With DFT-r2SCAN, we obtain for monoclinic LaCuSTe [P2_1/c] (under biaxial strain of -1.5% in the (010) plane) a computed band gap of 0.66 eV.

With DFT-PBEsol, we obtain for a nanosheet of VOBr (+1% in-plane biaxial strain) a computed band gap of 0.00 eV.

Calculations on rhombohedral CuAlTi2O6 [R3] (under biaxial strain of -2.25% in the (0001) plane) with AM05+U yield a computed band gap of 2.08 eV.

With HSE06@PBE, we obtain for trigonal PbSi3C4 [P3m1] a computed band gap of 1.31 eV.

As measured, unstrained SrSnO3 (orthorhombic, Pnma) has an optical gap of 3.88 eV (powder, UV-Vis reflectance). With HSE06@PBE, we obtain for cubic SrSnO3 [Pm-3m] (uniaxially strained by +2% along [001], zero transverse strain) a computed band gap of 2.42 eV.

Calculations on a nanosheet of GeSe with DFT (LDA) yield a computed band gap of 0.84 eV.

In experiments on unstrained Co3Sn2S2 (R-3m), the band gap is 0 eV (metallic, no gap). With DFT-PBE, we obtain for shandite-type Co3Sn2S2 (under biaxial strain of -0.5% in the (0001) plane) a computed band gap of 0.00 eV.

Experiment gives Mo0.25W0.75S2 (R3m) an optical gap of 1.9 eV (nanostructure, 1 layer, 295 K, reflectance contrast). With DFT-HSE06, we obtain for rhombohedral ordered Mo0.25W0.75S2 [R3m] a computed band gap of 1.45 eV.

Calculations on orthorhombic AlB3N4 [Imm2] (under 4 GPa) with HSE06@PBE yield a computed band gap of 3.87 eV.

With HSE06@PBE, we obtain for a nanosheet of MoSSe (+6% in-plane biaxial strain) a computed band gap of 0.89 eV.

With DFT-PBEsol, we obtain for monoclinic Au3Ag5 [Pm] a computed band gap of 0.00 eV.

Calculations on tetragonal CsAgO [I4/mmm] with vdW-DF-cx yield a computed band gap of 1.48 eV.

Calculations on rhombohedral BiFeO3 [R3c] (AFM, alternating (0001) planes) with DFT-r2SCAN yield a computed band gap of 1.89 eV.

With rev-vdW-DF2, we obtain for monoclinic WMo3S2Se6 [Cm] (under biaxial strain of -4.5% in the (100) plane) a computed band gap of 0.94 eV.

With HSEsol, we obtain for HfSnZr2O6S2 [Fmm2] a computed band gap of 3.06 eV.

With HSE03, we obtain for monoclinic Na2CoGaO4 [C2/m] a computed band gap of 3.97 eV.

With PBE0@PBE, we obtain for orthorhombic InTaO4 [Cmmm] (under biaxial strain of +1% in the (100) plane) a computed band gap of 5.00 eV.

With rev-vdW-DF2, we obtain for Ag2SnSi [Pmn21] (on the lattice of Pt2SnSi) a computed band gap of 0.00 eV.

With HSE06@PBE, we obtain for monoclinic SnGeSi2O8 [C2] (ε_[100] = +2%, uniaxial) a computed band gap of 5.12 eV.

Calculations on trigonal ordered Sn0.25Ge0.75 [P-3m1] (under biaxial strain of +0.8% in the (0001) plane) with DFT-HSE06 (remark: doubtful: the step to a band edge, which was taken from another method's bands, may not hold here) yield a computed band gap of 0.00 eV.

Calculations on orthorhombic PbSnSTe [Amm2] with DFT-HSE06 yield a computed band gap of 0.80 eV.

Calculations on monoclinic NbWS4 [Cm] (strained +5.4% in shear between [001] and [010]) with rev-vdW-DF2 yield a computed band gap of 0.00 eV.

Calculations on rhombohedral Mg2TiHfO6 [R3] (in the Mg2TiGeO6 lattice) with PBEsol0 yield a computed band gap of 6.41 eV.

With DFT-PBE, we obtain for Ti4CN3 [C2/m] (-1% biaxial strain in the (010) plane) a computed band gap of 0.00 eV.

Experiment gives AlN (P63mc) a band gap of 6.2 eV (2H, direct). Calculations on AlN with r2SCANh yield a computed band gap of 5.59 eV.

With DFT-PBEsol, we obtain for AlBN2 [P-6m2] a computed band gap of 2.30 eV.

With DFT-PBEsol, we obtain for rhombohedral InGaAl2O6 [R3] (under biaxial strain of +1.5% in the (0001) plane) a computed band gap of 2.96 eV.

Calculations on cubic Cs2RuCl6 [Fm-3m] (ε_[001] = -0.75%, uniaxial) with DFT-PBE yield a computed band gap of 0.00 eV.

As measured, HfO2 (phase not stated) has a band gap of 6.0 eV (gate dielectric). With HSEsol, we obtain for HfO2 [Pca21] (at 8 GPa) a computed band gap of 5.95 eV.

With DFT (LDA), we obtain for Al3B5As8 [Cm] (+2% biaxial strain in the (010) plane) a computed band gap of 0.00 eV.

Calculations on cubic K2Te [Fm-3m] with PBE0@PBE yield a computed band gap of 3.58 eV.

Calculations on Ta2AsP [Imm2] (+1% uniaxial strain along [010], other dimensions held) with r2SCAN+rVV10 yield a computed band gap of 0.00 eV.